Calculated properties

| Compound | Symmetry | System | Method | Result | experiment |
|---|---|---|---|---|---|
| TiOSe | I4/m | (310) surface | r2SCAN+rVV10 | surface energy per unit area 0.5 J m⁻² | - |
| alpha-NaVO₃(1 1 0) | - | - | r²SCAN | ionization energy 7.2 eV | - |
| CsYCoS₃ | Cmcm | - | r2SCAN+rVV10 | heat of formation -1.6 eV atom⁻¹ | - |
| Ca2YCu2Si2S | P21/m | - | r²SCAN | volume 20 Å^3/atom | - |
| NaSnCl₃ | R3c | - | r²SCAN | maximum longitudinal piezoelectric constant e33 0.66 C/m2; maximum longitudinal piezoelectric coefficient d33 50.7 pC/N; piezoelectric voltage coefficient g33 along the direction of its maximum 559.5 mV m/N; max. piezoelectric shear coefficient d_shear 81.7 pC/N; hydrostatic piezoelectric strain constant 66.5 pC/N; max. k_t² 34.8 % | - |
| LiAl₂C₂ | P3̄m1 | - | GGA-PBEsol | heat of formation 0.1 eV atom⁻¹ | - |
| Mn₂TiO₆ | P1 | - | r²SCAN | bulk modulus B 180 GPa | - |
| CdZn3B6O13 | R3m | - | r²SCAN | volume 9 Å^3/atom | - |
| HgBeTe₂ | I4̄2d | - | r²SCAN | ε∞ (r2SCAN) 9.48 | - |
| KBaPb₂Hf₂TiTaS₁₂ | P1̄ | - | r²SCAN | bulk modulus B 39 GPa | - |
| ZnSeO₃ | Pnma | - | r2SCAN+rVV10 | volume 11 Å^3/atom | ZnSeO3 (Pbca): volume = 13.40 Å³/atom (diffraction) |
| NiCo₂(AsO₄)₂ | P2₁/c | - | r2SCAN+U | bulk modulus B 95 GPa | - |